Simulation summary

formula, symmetry, system, measured, theory, remark, result
MoRe6Co, P-6m2, -, -, MACE-MPA-0 (machine-learned potential), -, incompressibility 310 GPa
Ni2AlAs, Pmn21, -, -, PBE, -, heat of formation -0.41 eV per atom
Cs2BaPbCl6, P4/mmm, -, -, PBE+D3, -, electron band mass 0.38 m₀
SnZnO2, P4mm, -, -, rev-vdW-DF2, doubtful, harmonic average of the effective mass of holes over crystal directions 1.853 m₀
WVS4, P-6m2, (0001) in-plane biaxial strain of -2%, -, PBE+D3(BJ), -, V/N 16.4 A^3/atom
HfTe2, -, two-dimensional crystal, -, PBE, -, electron work function 4.75 eV
ScB3N4, Pmm2, -, -, WC, -, DOS near EF (about ±0.2 eV) 0.102 states/eV per atom
ordered HfS1.75Se0.25, R3m, -, -, B3LYP, -, computed minimum vertical band gap 1.729 eV
HfTaTi2Si4, Pmmm, -, -, PET-OMAD-S (machine-learned potential), -, minimum optical phonon frequency ω_min at the Γ point (imaginary modes negative) -46.78 cm⁻¹
Ga4SbN3, P-43m, -, -, PET-OMAD-S (machine-learned potential), -, incompressibility 117 GPa
CdMnS2, Cm, -, -, PBEsol, -, V/N 22.8 A^3/atom
Li2MgMnPd4, R-3m, "-3.6% (0001) biaxial strain, out-of-plane dimension fixed", -, PBE, -, magnetization M 0.55 μB per atom
Co2Cu, P-3m1, (0001) in-plane biaxial strain of +2%, -, r2SCAN, -, DOS near EF (about ±0.2 eV) 0.561 states/eV per atom; mean Fermi velocity ⟨vF⟩ 4.763 10⁵ m/s; spin polarization near the Fermi level -53.13 %; largest local magnetic moment (spin contribution) 1.815 μB
BaSrZr2O6, Imm2, (010) in-plane biaxial strain of -3%, -, PBEsol, -, avg. in-plane stress (+ = tension) -11.95 GPa
AuIn2Sb2, P-1, (001) in-plane biaxial strain of +0.75%, -, WC, -, computed VBM–CBM gap 0.00 eV
cubic perovskite CsCaCl3, Pm-3m, +1.5% biaxial strain in the (110) plane, -, LDA, -, energy difference ΔE with respect to the unstrained lattice 2.387 meV per atom; avg. in-plane stress (+ = tension) 0.852 GPa
Li4AgF5, C2/m, -, -, PBEsol, -, length of lattice vector a 9.560 angstrom; b-axis lattice constant 2.834 angstrom; cell parameter along the c axis 8.001 angstrom; ρ_calc 3.931 g/cm3; avg. NN distance rNN 1.996 angstrom; angle β between the conventional lattice vectors a and c 116.0 °
hexagonal YFeO3, P63/mmc, -, -, SCAN, not the ground state, largest local magnetic moment (spin contribution) 4.135 μB
Sn3Pb3C4Ge2, P3m1, at p = 1.5 GPa, -, rev-vdW-DF2, -, V/N 21.3 A^3/atom
beta-Mg3As2, P-3m1, -, Mg3As2 (Pn-3m): volume = 22.70 Å³/atom (diffraction), PBEsol, -, V/N 21.0 A^3/atom
BiSbSe2Te, R3m, (0001) in-plane biaxial strain of +2.4%, -, PBE+D3(BJ), -, lattice strain perpendicular to the (0001) planes -2.708 %
Bi2FeScO6, R3, -, -, LDA+U, -, magnetization M 0.50 μB per atom
CdPbSTe, R3m, -, -, PBEsol, without LO-TO splitting, highest-frequency Γ mode without LO–TO splitting 179 cm⁻¹
LuTaO4, Cmmm, -, -, SevenNet-l3i5 (machine-learned potential), without LO-TO splitting, highest-frequency Γ mode without LO–TO splitting 788 cm⁻¹